Simulation summary

compound  space group  system  theory  remark  result  measured
beta-LiGaO2  -  -  r2SCAN  -  volume 10.7 Å³/atom  volume 10.75 Å³/atom (diffraction)
Hf3SnO8  P1  -  r2SCAN  -  mean linear thermal expansion at 300 K in the full quasi-harmonic approximation by r2SCAN 5.6 10⁻⁶/K; share of the positive part of the expansion at 300 K that modes with a negative Grüneisen parameter cancel, by r2SCAN 0.00 %; lowest thermal expansion in any direction at 300 K by r2SCAN -2.1 10⁻⁶/K; highest thermal expansion in any direction at 300 K by r2SCAN 16.7 10⁻⁶/K; thermal expansion along the least expanding axis at 300 K by r2SCAN -2.1 10⁻⁶/K  Hf3SnO8 (alloy, Pbcn): linear thermal expansion coefficient 4 10⁻⁶/K (303 to 1073 K, approximate mean over 30 to 800 degC)
MgMnZr2O6  R3  -  HSE06  -  theoretical least direct gap 4.59 eV  -
cochromite (CoCr2O4)  -  temperature: 300, mass of: Cr, mass: 69.7  Boltzmann equation in r2SCAN, with Cr's mass set to 69.7  -  mean width of the phonons, as a share of their frequency, at 300 K by the Boltzmann equation in r2SCAN, with one element's mass changed 0.49 %; share of the lattice thermal conductivity that is tunnelling between modes at 300 K by the Boltzmann equation in r2SCAN, with one element's mass changed 1.12 %; share of the heat-carrying phonons' scattering that is by four-phonon collisions at 300 K by the Boltzmann equation in r2SCAN, with one element's mass changed 3.8 %; free path beyond which half of the heat is carried at 300 K by the Boltzmann equation in r2SCAN, with one element's mass changed 218.6 nm  -
RbLiCrO4  P31c  -  HSE06  -  theoretical least direct gap 4.49 eV  -
hcp Zn  P6_3/mmc  -  r2SCAN+rVV10, with independent particles  -  film's extinction coefficient k at 365 nm 4.63; film's refractive index n at 365 nm 0.90  -
Mn3Nb6O11  P-3m1  -  r2SCAN+U  the magnetic order is undecided  magnetic moment 0.00 μB/atom  -
BaCu2O2  I4_1/amd  -  HSE06  -  theoretical least direct gap 2.60 eV  -
InSiS3  P-31m  -  r2SCAN+rVV10  -  density 3.63 g/cm³; energy above competing phases -1 meV/atom; cohesive energy 4.07 eV/atom  -
Y3AlO6  Cmc2_1  -  HSE06  without LO-TO splitting  highest zone-center phonon 760 cm-1  -
Ge(SeO3)2  P2_1/c  -  r2SCAN  -  bulk modulus 44 GPa  -
Zr5As2Te4  R-3m  -  r2SCAN+D4  -  density 6.86 g/cm³; energy above competing phases 14 meV/atom; states at Fermi level 0.28 per eV per atom  -
Ca2NdTaO6  Pc  (010) slab  r2SCAN  -  surface energy 1.16 J/m2  -
Zn2VO4  Imma  -  r2SCAN  -  volume 10.6 Å³/atom  -
Ti3In2N  P4_132  -  r2SCAN  -  shear modulus 84 GPa; Young's modulus 212 GPa  -
Ca2LuRuO6  P21/c  -  HSE06  -  theoretical band gap 2.45 eV  -
Ba3Ga2Sb4  Pnma  -  HSEsol  -  magnetic moment 0.00 μB/atom  -
Ag2BeSiTe4  I-4  -  Boltzmann equation in r2SCAN+rVV10  -  share of the lattice thermal conductivity that is tunnelling between modes in r2SCAN with dispersion forces at 300 K 6.20 %; ratio of the best direction's lattice thermal conductivity to the worst's at 300 K by the Boltzmann equation in r2SCAN 1.19; lattice thermal conductivity in its worst direction at 300 K by the Boltzmann equation in r2SCAN 1.31 W/(m K); mean width of the phonons, as a share of their frequency, in r2SCAN with dispersion forces at 300 K 2.7 %; mean lattice thermal conductivity at 300 K by the Boltzmann equation in r2SCAN 1.48 W/(m K)  -
CaCoN  P4_2/mmc  (102) slab  r2SCAN  -  surface energy 1.46 J/m2  -
Cd4OS3  P-43m  (331) surface  r2SCAN  may be polar  surface energy 0.59 J/m2  -
SrIn2O4  Pnma  -  an optimally tuned hybrid with spin-orbit coupling  -  theoretical band gap 4.05 eV  band gap 3.6 eV (tunnel structure)
Gd2Ru2O7  Fd-3m  (110) surface  r2SCAN  -  surface energy 1.41 J/m2  -
Cr5S8  C2/m  -  r2SCAN  -  bulk modulus 70 GPa  -
Ni2Se3  P-31c  -  G0W0@r2SCAN  -  lifetime of electrons at 2 eV by G0W0 2.3 fs; inelastic mean free path of electrons at 2 eV by G0W0 0.6 nm; inelastic mean free path of electrons at 5 eV by G0W0 1.5 nm; lifetime of holes at 2 eV by G0W0 4.7 fs; inelastic mean free path of holes at 2 eV by G0W0 0.39 nm  -
Sn5Se7  C2/m  -  r2SCAN+rVV10  -  density 5.94 g/cm³; energy above competing phases 28 meV/atom; cohesive energy 3.45 eV/atom; states at Fermi level 0.19 per eV per atom  -
HfIn  P4/mmm  -  r2SCAN  -  shear modulus 60 GPa; Young's modulus 152 GPa  -
BaCu4S4  I4/m  -  Meep, on r2SCAN+rVV10  -  wire-grid extinction ratio at 365 nm 5.1 dB; wire-grid transmittance at 365 nm 87 %  -
V3GaC  Cmcm  -  r2SCAN  -  formation energy -0.49 eV/atom  -
MgAlCrO4  Imma  temperature: 600  Boltzmann equation in PET-OMat, on a structure that the potential relaxed and DFT didn't  without scattering by spins  mean lattice thermal conductivity at 600 K by the Boltzmann equation in a learned potential 14.97 W/(m K); lattice thermal conductivity in its best direction at 600 K by the Boltzmann equation in a learned potential 16.03 W/(m K); lattice thermal conductivity in its worst direction at 600 K by the Boltzmann equation in a learned potential 13.26 W/(m K); ratio of the best direction's lattice thermal conductivity to the worst's at 600 K by the Boltzmann equation in a learned potential 1.21; mean lattice thermal conductivity with one isotope of each element at 600 K by the Boltzmann equation in a learned potential 15.07 W/(m K); lattice thermal conductivity along a at 600 K by the Boltzmann equation in a learned potential 13.26 W/(m K)  -
Fe2TiO5  C2/c  -  r2SCAN  -  density 4.80 g/cm³; energy above competing phases 35 meV/atom; cohesive energy 5.79 eV/atom  density 4.81 g/cm³ (monoclinic, V3O5 type, single crystal, directly measured density, not X-ray)
Zr4CuP  P4/mcc  (101) slab  r2SCAN  -  surface energy 1.78 J/m2  -
PbGe3  P-4m2  -  r2SCAN  -  volume 27.1 Å³/atom  -